At the r2SCAN+rVV10 level, SnNiNb (No. 216) (at 1.5 GPa) shows a volume of 17.4 Å^3/atom. At the SOGGA level, Sn2Rh3Sr (No. 183) (remark: doubtful) shows a DOS within ~0.2 eV of E_F of 0.457 states/eV per atom. According to HSE06, CuAg3 (P-6m2) has a calculated E_gap of 0.00 eV. At the TASK level, Sr3Mg2Cu2As4 (P-3m1) shows an average electron effective mass of 0.68 m_0. According to LAK, Sn2TiZr5 (No. 139) (+4.5% shear strain between [001] and [110]) has a calculated E_gap of 0.00 eV. According to WC, Sc2SbAsSe6 (Pm) has an average electron effective mass of 0.79 m_0. According to r2SCAN, ZnHgCd2S4 (No. 115) has a formation energy from the elements of -0.70 eV/atom. According to PET-MAD-S 1.6 (machine-learned potential), Bi3Zn4Ba2P (No. 21) (+3% biaxial strain in the (001) plane, other dimensions held) (remark: doubtful: it relaxed to a cell whose proportions differ from the given one's by over 8%) has an E_strained − E_unstrained of 14.73 meV atom⁻¹ and a half-trace of the in-plane stress tensor (compression negative) of 2.776 GPa. At the PET-OMAD-S (machine-learned potential) level, LuTi2Ga4 (I4/mmm) (+3.6% uniaxial strain along [001], other dimensions held) (remark: without LO-TO splitting) shows a highest-frequency Γ mode without LO–TO splitting of 272 cm⁻¹. According to HSEsol, Sn2Pd (No. 58) has a calculated E_gap of 0.00 eV. Experiment gives Sn2Pd (I41/acd) a band gap of 0 eV (a metal, no gap). According to PBEsol, Sn2VTiO8 (No. 71) (remark: doubtful: the cell and its end members may not have kept one structure) has a mixing energy relative to VSnO4 and TiSnO4 in the Cmmm structure of 5.965 meV atom⁻¹. According to rSCAN, Rh4TiHf3P4 (No. 215) has a volume of 16.9 Å^3/atom.